DFT results

| Formula | Case | Functional | Calculated VBM–CBM gap [eV] | measured |
|---|---|---|---|---|
| paramontroseite VO2 | (010) biaxial strain, ε = -2.4% | DFT-PBEsol | 0.0 | unstrained VO2 (monoclinic M1, P21/c): band gap 0.6 eV |